SnSi₂ (space group P3m1) was studied in GW (G0W0 from PBE), where its calculated band gap equals 0.55 eV.
shandite-type Ni₃Sn₂S₂ was studied in PBEsol, where its bulk resistivity at room temperature equals 42.7 μΩ-cm. When it is measured, the resistivity is 40 μΩ cm (polycrystal, 98% dense, 300 K, Linseis LSR3-800).
ScAlP₂ (space group P3m1) was studied in LDA, where its cell volume per atom equals 22.4 A^3/atom.
Within MACE-MPA-0 (machine-learned potential), HfWN (space group P3m1) is found to have a single-crystal elastic constant C44 of 31.89 GPa, a νH of 0.381, a longitudinal acoustic velocity (polycrystalline average) of 4.401 km/s, a S-wave velocity of the polycrystalline material of 1.932 km/s and a Debye temperature from elastic constants of 272.4 K.
Within LDA, KNbO₂ (space group P6₃/mmc) is found to have a single-crystal elastic constant C13 of 66.80 GPa, a single-crystal elastic constant C33 of 325.5 GPa, a single-crystal elastic constant C44 of 84.65 GPa, a νH of 0.240, a longitudinal acoustic velocity (polycrystalline average) of 7.380 km/s and a S-wave velocity of the polycrystalline material of 4.318 km/s.
Within HSE06@PBE, BeCdSeTe (space group Pmm2) is found to have a calculated band gap of 1.80 eV.
Within PBEsol, Sc3AlN4 (space group I4/mmm) (-0.5% biaxial strain in the (001) plane) is found to have an εzz (z normal to the (001) plane) of 0.298 %.
NaLi3Cl4 (space group Pm-3m) was studied in PET-OMAD-S (machine-learned potential), where its LiCl–NaCl mixing energy (Fm3̄m endmembers as reference) equals 33.15 meV atom⁻¹.
CaF2-type cobalt disilicide (uniaxial strain ε = +1.5% along [001]) was studied in r2SCAN, where its cell volume per atom equals 12.6 A^3/atom. In the lab, unstrained CoSi2 (Fm-3m) shows a volume of 12.87 Å³/atom (diffraction).
antifluorite Rb2Te (space group Fm-3m) was studied in PET-OMAD-S (machine-learned potential), where its Voigt–Reuss–Hill shear modulus equals 5.93 GPa, its E_Hill equals 15.35 GPa, its single-crystal elastic constant C11 equals 21.12 GPa, its single-crystal elastic constant C12 equals 8.05 GPa, its single-crystal elastic constant C44 equals 5.56 GPa and its νH equals 0.294.
Within LDA, NaNCO (space group R3m) is found to have a ΔEf of -1.14 eV atom⁻¹. When it is measured, the formation enthalpy is -1.05 eV/atom (298.15 K, critically evaluated thermochemical data).
Within PBEsol, WNbCSi (space group P3m1) is found to have a bulk modulus of 253 GPa.
beryllium telluride (space group F4̄3m) ((001)-plane biaxial strain: -0.8%) was studied in LAK, where its cell volume per atom equals 23.1 A^3/atom.
Within SCAN, AlBNAs (space group R3m) (-1% uniaxial strain along [0001]) is found to have an energy relative to the unstrained structure of 1.476 meV atom⁻¹ and a σ_uniaxial (tensile > 0) of -3.740 GPa.
Lu₃InC (space group Pm3̄m) was studied in PET-OMAD-S (machine-learned potential), where its ΔEf equals -0.57 eV atom⁻¹.
TiNbCu₂ (space group Pmmm) was studied in PBEsol (remark: without LO-TO splitting), where its maximum zone-center phonon frequency (no LO-TO splitting) equals 273 cm⁻¹.
Within r2SCAN, body-centered cubic lithium ((001) in-plane biaxial strain of -4.5%, no out-of-plane cell relaxation) is found to have an average DOS within approximately ±0.2 eV of the Fermi level of 0.431 states/eV per atom, a Fermi velocity averaged over the Fermi surface of 9.199 10⁵ m/s, a free-carrier plasma energy averaged over all directions of 7.173 eV, an in-plane Drude plasma frequency of 7.191 eV, an unscreened plasma frequency along c of 7.135 eV and a bulk resistivity × MFP, directional mean of 9.086 10⁻¹⁶ Ω m². When unstrained Li (Im-3m) is measured, the plasma energy is 6.4 eV (by fitting optical data) and the plasma energy is 6.4 eV (Drude fit to optical data).
Within HSE06@PBE, perovskite KMgF3 (space group Pm-3m) is found to have a calculated Eg (direct) of 9.810 eV.
Within PET-OMAD-S (machine-learned potential), In4P3Sb (space group I-42m) is found to have a Voigt–Reuss–Hill shear modulus of 27.73 GPa, an E_Hill of 71.61 GPa, a single-crystal elastic constant C11 of 81.08 GPa, a single-crystal elastic constant C12 of 45.94 GPa, a single-crystal elastic constant C13 of 44.63 GPa and a single-crystal elastic constant C33 of 81.47 GPa.
V2CN (space group P-6m2) was studied in optB88-vdW, where its S-wave velocity of the polycrystalline material equals 4.444 km/s and its Debye temperature from elastic constants equals 680.3 K.
Within PBEsol, KLaS2 (space group R-3m) (at 3 GPa) is found to have a min. optical phonon freq. at Γ (imag. as negative) of 113.7 cm⁻¹, an average lattice thermal conductivity at 300 K of 5.780 W/(m K), a κL perpendicular to c at 300 K of 6.791 W/(m K), a c-axis lattice thermal conductivity at 300 K of 3.758 W/(m K) and a mean κ_lat of the monoisotopic crystal at T = 300 K of 5.815 W/(m K).
Within PBEsol, TiWMoAl₅ (space group P4/mmm) (remark: without LO-TO splitting) is found to have a maximum zone-center phonon frequency (no LO-TO splitting) of 351 cm⁻¹.
TiAgCu₂ (space group I4̄m2) was studied in PET-OMat-S (machine-learned potential), where its min. optical phonon freq. at Γ (imag. as negative) equals 129.6 cm⁻¹.
NbAlN₂ (space group P3m1) (with the lattice vectors of WAlN₂) was studied in LDA, where its average DOS within approximately ±0.2 eV of the Fermi level equals 0.519 states/eV per atom and its Fermi velocity averaged over the Fermi surface equals 2.411 10⁵ m/s.
Na3AgBr4 (space group Pm-3m) was studied in PBE, where its calculated band gap equals 1.33 eV.
Within MACE-MPA-0 (machine-learned potential), TiRhIrAl (space group P4mm) is found to have a cell volume per atom of 14.3 A^3/atom.
ordered Sn₀.₂₅Si₀.₇₅ (space group P4̄m2) ((001)-plane biaxial strain: +1.5%) was studied in GW (G0W0 from PBE), where its calculated band gap equals 0.81 eV.
TiAlCu2 (space group P4mm) was studied in optB88-vdW, where its average DOS within approximately ±0.2 eV of the Fermi level equals 0.632 states/eV per atom and its Fermi velocity averaged over the Fermi surface equals 3.813 10⁵ m/s.
zinc-blende indium phosphide (space group F4̄3m) (uniaxial strain ε = -1.5% along [001]) was studied in PBE, where its calculated Eg (direct) equals 0.622 eV. In experiments on InP (F-43m), the band gap is 1.3 eV (p-type).
BeZnS₂ (space group P3m1) (uniaxial strain ε = +1% along [0001]) was studied in rSCAN, where its reciprocal of the direction-averaged inverse hole effective mass equals 0.568 m₀, its energy relative to the unstrained structure equals 0.875 meV atom⁻¹ and its σ_uniaxial (tensile > 0) equals 1.770 GPa.
Ba2N (space group R-3m) (+3% biaxial strain in the (0001) plane) was studied in optB88-vdW (remark: doubtful), where its energy relative to the unstrained structure equals 12.48 meV atom⁻¹.
rock-salt magnesium oxide ((110)-plane biaxial strain: +1%) was studied in vdW-DF, where its energy relative to the unstrained structure equals 2.183 meV atom⁻¹ and its mean in-plane stress σ∥ (positive = tensile) equals 3.410 GPa.